Calculated properties

- Zr4Rh4InGa3 (Imm2): HSE06 calculated band gap 0.00 eV
- monoclinic Hf$_{3}$ZrS$_{4}$Te$_{4}$ (Pm, No. 6), two-dimensional (2D) nanosheet, 1 layer thick: r2SCAN+D3(BJ) work function 5.00 eV
- Ba2PtPd (P21/m): TM calculated band gap 0.00 eV
- tetragonal VMo$_{2}$ (I4/mmm, No. 139), (001)-oriented surface, 4.6-Å-thick slab: r2SCAN mean distance to the nearest neighbour 2.583 Å, distance between the film's outermost nuclei 2.750 Å, shortest distance between two atoms 2.583 Å
- cubic ordered Si$_{0.5}$Sn$_{0.375}$Ge$_{0.125}$ (P$\bar{4}$3m, No. 215): LDA density of states within about 0.4 eV of the Fermi level 0.032 states/eV per atom
- Mg3Ta6O11 (P-3m1), Se substituting for O (next to 4 Ta), 1 in 22: r2SCAN substitution energy 6.57 eV
- orthorhombic-I HfO2 (Pbca): GW (G0W0@PBEsol) calculated smallest direct gap 5.989 eV [expt.: HfO2 (monoclinic, P21/c): smallest direct gap = 5.61 eV (powder, 300 K, diffuse reflectance)]
- trigonal LaIrSb (P31m, No. 157): r2SCAN lattice constant a 7.543 Å, lattice constant c 4.234 Å
- orthorhombic FePd$_{3}$Cu (Cmcm, No. 63), (100)-oriented surface, 7.8-Å-thick slab: HISS calculated band gap 0.00 eV
- orthorhombic MgInBi (Pnma, No. 62): HSEsol density of states within about 0.4 eV of the Fermi level 0.193 states/eV per atom
- trigonal Y$_{3}$NiCu$_{2}$Al$_{3}$ (P31m, No. 157), neutral Cu$_\text{i}$ center, 27-site supercell, all Δμ = 0 relative to the elemental phases: HSE06 (remark: doubtful: it includes the strain energy of another functional's geometry) formation energy 1.43 eV
- tetragonal TaMoN (P4/nmm, No. 129), Se$_\text{N}$ center, 1-in-8 replacement: PET-MAD-S 1.6 (machine-learned potential) substitution energy 5.25 eV